C$_{7}$H$_{8}$O$_{2}$Te (P$\bar{1}$, #2), at 2 GPa by r2SCAN+D3(BJ)-ATM (remark: doubtful: the cell isn't fully relaxed) -> volume per atom 9.4 Å3/atom
B$_{8}$P$_{6}$SbAs (Amm2, #38) by GFN1-xTB (tight binding) -> volume per atom 12.6 Å3/atom
YNiGe$_{2}$ (Cmcm, #63) by PBEsol+DMFT -> max. long-lived d moment (PM state) 0.030 Bohr magnetons, largest equal-time local magnetic moment of any d shell 0.974 Bohr magnetons, mass enhancement m*/m 1.085
W$_{5}$Ta (P4/mmm, #123), +1% biaxial strain in the (001) plane by PET-OMAD-S (machine-learned potential) -> ΔE vs. the undeformed cell 3.988 meV/atom, ⟨σ$_{∥}$⟩ (tension positive) 3.974 GPa
RuCo$_{4}$NiTi$_{2}$ (R$\bar{3}$m, #166) by RPA@PBEsol (remark: doubtful: it includes the strain energy of another functional's geometry) -> enthalpy of formation -0.10 eV atom⁻¹
Cu$_{2}$O (cuprous oxide) (P4$_{2}$/mnm, #136) by r²SCAN -> volume per atom 11.3 Å3/atom; vs lab value: Cu2O (Pn-3m): volume 12.97 Å³/atom (diffraction)
Hf3TaFe4 (P4/mmm) by WC -> total magnetic moment per atom 0.13 μB per atom
TiGeO$_{4}$ (I$\bar{4}$, #82) by HSE -> calculated E$_{g}$^dir 6.358 eV
MgInCoCl$_{6}$ (P312, #149) by MACE-MPA-0 (machine-learned potential) (remark: without LO-TO splitting) -> maximum zone-center phonon frequency (no LO-TO splitting) 296 cm-1
VRe (R$\bar{3}$m, #166) by SOGGA -> enthalpy of formation 0.06 eV atom⁻¹
ScSiO (R-3m) by SevenNet-0 (machine-learned potential) -> enthalpy of formation -2.09 eV atom⁻¹
Mn$_{2}$Fe$_{5}$In (I4/mmm, #139) by GGA-PBEsol -> total magnetic moment per atom 1.45 μB per atom